Computed values

formula  space group  case  experimental value  theory  remark  result
trigonal Ni₂CuAl₂  P3m1  -  -  PET-OMat-S (machine-learned potential)  -  ΔE_f -0.37 eV/atom
CaHgO2  R-3m  -  -  DFT (PBEsol)  -  average volume per atom 17.2 Å³/atom
SrIrRhB2  I-4m2  -  -  MACE-MPA-0 (machine-learned potential)  -  second-order elastic constant C44 18.92 GPa; Poisson's ratio from the Hill-averaged bulk and shear moduli 0.288; polycrystalline P-wave velocity 4.443 km/s; speed of sound (shear waves, polycrystal) 2.426 km/s; θ_D from the mean sound velocity 315.6 K
tetragonal NbVO₅  P4/nmm  under 9 GPa  -  DFT (PBEsol)  -  calculated band gap E_g 1.69 eV
monoclinic La₂Al₂TeSe₃  Pm  fixed La₂Ga₂TeSe₃ cell  -  r2SCAN meta-GGA  -  calculated smallest valence-to-conduction band gap at the same k-point 0.915 eV
CdMg4S4Se  R3m  -  -  PET-MAD-S 1.6 (machine-learned potential)  -  lowest zone-center optical phonon frequency (negative if imaginary) 34.67 1/cm
cubic Ti₅Cu₃  Im-3m  -  -  r2SCAN meta-GGA  -  ΔE_f 0.03 eV/atom
tetragonal NaAgCdGeSe₄  I-4  uniaxial strain ∥ [100]: +1%, transverse dimensions constant  -  PET-MAD-S 1.6 (machine-learned potential)  -  lowest zone-center optical phonon frequency (negative if imaginary) 31.66 1/cm
delafossite AgGaO₂  R-3m  uniaxially strained by +2% along [11-20]  unstrained AgGaO2 (3-layer polytype, R-3m): highest zone-centre phonon = 674 cm⁻¹ (powder, Raman)  DFT-LDA  without LO-TO splitting  highest-frequency Γ mode without LO–TO splitting 674 1/cm
cubic NbSb  P2₁3  -  -  DFT (PBEsol)  -  intrinsic resistivity at 300 K 85.2 uOhm cm
monoclinic Ti₂Pd₃  C2/m  -  Ti2Pd3 (Cmcm): volume = 15.33 Å³/atom (diffraction)  r2SCAN meta-GGA  -  average volume per atom 15.2 Å³/atom
L12 Ni₃Ge  Pm-3m  uniaxially strained by +1.6% along [111]  -  DFT-LDA  -  mean density of states in a window of roughly ±0.2 eV centred on E_F 0.565 states/eV per atom; ⟨v_F⟩ 1.469 10⁵ m/s; strain energy 2.579 meV/atom; uniaxial stress σ (positive in tension) 4.915 GPa
rhombohedral La₂Rh₃Ge  R-3m  -  -  DFT (PBEsol)  -  mean density of states in a window of roughly ±0.2 eV centred on E_F 0.519 states/eV per atom
tetragonal Zr₂InZn  P4/mmm  -  -  DFT (PBEsol)  -  bulk resistivity × MFP, directional mean 13.61 10⁻¹⁶ Ω m²; (ρλ)_ab 10.65 10⁻¹⁶ Ω m²; Poisson's ratio from the Hill-averaged bulk and shear moduli 0.312; polycrystalline P-wave velocity 4.670 km/s; speed of sound (shear waves, polycrystal) 2.439 km/s; θ_D from the mean sound velocity 302.1 K
orthorhombic InSbS₃  Cmc2₁  -  -  PET-OMat-S+D3(BJ) (machine-learned potential)  -  average volume per atom 23.4 Å³/atom
orthorhombic TaTi₃Mo₄  Pmmm  -  -  HSE06 hybrid DFT  -  lowest zone-center optical phonon frequency (negative if imaginary) 66.88 1/cm
orthorhombic InAl₃P₂Sb₂  Amm2  -  -  DFT-LDA  -  speed of sound (shear waves, polycrystal) 2.848 km/s; θ_D from the mean sound velocity 322.9 K
CaNbNO2  I4cm  -  -  r2SCAN meta-GGA  doubtful  directional harmonic mean hole mass ⟨1/m_h*⟩⁻¹ 0.508 mₑ
tetragonal Zr₃Au  P4/mmm  fixed Nb₃Au cell  -  WC  -  (ρλ)_ab 6.782 10⁻¹⁶ Ω m²; bulk resistivity × MFP, c direction 9.550 10⁻¹⁶ Ω m²
MgPb2Sn2S5  Imm2  -  -  WC  doubtful: it includes the strain energy of another functional's geometry  ΔE_f -0.66 eV/atom
rhombohedral AlPtS₂  R-3m  -  -  r2SCAN meta-GGA  -  ΔE_f -0.68 eV/atom
Ba2CaZn3O3S3  R3  -  -  DFT (PBEsol)  -  effective mass of electrons 0.24 mₑ
monoclinic Nb₂CSTe  Cm  -  -  HSE06+D3(BJ)  -  average volume per atom 16.4 Å³/atom
Al3BNP3  Cm  at 2 GPa  -  r2SCAN meta-GGA  -  calculated band gap E_g 0.58 eV